Calculated properties

| crystal | space group | case | functional | remark | result | measured |
|---|---|---|---|---|---|---|
| LuHfN2 (lutetium hafnium nitride) | R-3m, rhombohedral | fixed YHfN2 cell | DFT-PBEsol | - | N(E) within ~0.2 eV of E_F 0.221 states/eV per atom; average Fermi velocity 8.908 10⁵ m/s | - |
| Ca2ScAgTe4 | P2/m | - | DFT-HSE06 | - | computed E_g^dir 1.320 eV | - |
| PbSnZnSe3 (lead tin zinc selenide) | P3m1, trigonal | - | PET-OMat-S (machine-learned potential) | doubtful: it relaxed to a cell whose proportions differ from the given one's by over 8% | atomic volume 27.1 Å3/atom | - |
| KZnBi intermetallic | P4/nmm, tetragonal | - | PET-MAD-S 1.6 (machine-learned potential) | - | ΔE_f -0.38 eV per atom | - |
| CrAu3 intermetallic | Pm-3m, cubic | (001) biaxial strain, ε = +2% | DFT (LDA) | doubtful | strain energy 3.764 meV atom⁻¹ | - |
| Ba2NiP2 (barium nickel phosphide) | I4/mmm, tetragonal | pressure: 3 GPa | DFT-PBEsol | - | spin polarisation of the electronic states near the Fermi level -9.03 %; maximum atom-resolved spin moment 0.296 μB | - |
| SrHfTeO6 | P312, trigonal | - | DFT-r2SCAN | - | density ρ 6.144 g/cc; ⟨d_NN⟩ 2.017 angstrom; length of lattice vector a 5.371 angstrom; unit-cell parameter c 5.298 angstrom | - |
| ZnHgV2O7 (zinc mercury vanadium oxide) | C2/m, monoclinic | C2-ordered, unlike-pair fraction 67% | DFT-PBEsol | - | ΔE_f -1.87 eV per atom | - |
| Mg2ScPd9 intermetallic | R-3m, rhombohedral | pressure: 8 GPa | DFT-r2SCAN | - | N(E) within ~0.4 eV of E_F 0.582 states/eV per atom | - |
| Cr2ZnC (chromium zinc carbide) | R-3m, rhombohedral | - | DFT-PBEsol | - | computed band gap 0.00 eV | - |
| CaCd2SSe2 | Imm2, orthorhombic | - | BEEF-vdW | - | atomic volume 31.0 Å3/atom | - |
| KMnCl3 (potassium manganese chloride) | Pm-3m, cubic | (111) biaxial strain, ε = -3% | evGW@r2SCAN | - | computed band gap 7.11 eV | - |
| LuAsO3 | R3m, rhombohedral | - | DFT-r2SCAN | - | bulk modulus B_0 83 GPa | - |
| RhLiZnGa intermetallic | Pm, monoclinic | +2.25% uniaxial deformation along [001], cell otherwise fixed | MVS | - | N(E) within ~0.2 eV of E_F 0.273 states/eV per atom | - |
| Ba4SrPbN2Bi2 | Cmmm, orthorhombic | - | SOGGA | - | arithmetic mean of the Voigt and Reuss shear moduli 23.30 GPa; E_Hill 59.33 GPa; isotropic Poisson ratio (VRH) 0.273; v_L (polycrystal) 3.254 km s⁻¹; v_t (polycrystal) 1.817 km s⁻¹; Debye characteristic temperature from elastic data 193.1 K | - |
| C5H6N2O5 | P-1, triclinic | (001) biaxial strain, ε = +2.4% | rVV10 | - | computed band gap 2.45 eV | - |
| Cu2NiSn intermetallic | R3m, rhombohedral | pressure: 2.5 GPa | DFT-PBEsol | - | atomic volume 13.1 Å3/atom | Cu2NiSn (Fm-3m) at ambient pressure: volume 13.26 Å³/atom (diffraction) |
| Ca2Ag2ZrSe4S | Cm, monoclinic | - | evGW@r2SCAN | - | computed band gap 1.43 eV | - |
| W2Si (tungsten silicide) | P-31m, trigonal | - | DFT (LDA) | - | N(E) within ~0.2 eV of E_F 0.397 states/eV per atom | - |
| PbZn4Te5 (lead zinc telluride) | I-4m2, tetragonal | - | PET-OMat-S (machine-learned potential) | - | ΔE_f -0.40 eV per atom | - |
| BaYLiS3 (barium yttrium lithium sulfide) | P21/m, monoclinic | - | DFT-HSE06 | - | density ρ 3.703 g/cc; ⟨d_NN⟩ 2.636 angstrom; length of lattice vector a 8.525 angstrom; unit cell dimension b 4.061 angstrom; unit-cell parameter c 8.833 angstrom; interaxial angle β in the conventional cell 105.0 ° | - |
| InGaAsSb | P4/mmm, tetragonal | pressure: 1.5 GPa | optB88-vdW | - | N(E) within ~0.2 eV of E_F 0.606 states/eV per atom; average Fermi velocity 7.774 10⁵ m/s | - |
| Pd4In intermetallic | Imma, orthorhombic | fixed Au4In cell | DFT (LDA) | - | computed band gap 0.00 eV | - |
| Hf2WPt intermetallic | P4/mmm, tetragonal | - | BEEF-vdW | - | elastic constant C13 128.3 GPa; elastic constant C33 264.2 GPa; elastic constant C44 75.34 GPa; isotropic Poisson ratio (VRH) 0.330; v_L (polycrystal) 4.039 km s⁻¹; v_t (polycrystal) 2.036 km s⁻¹ | - |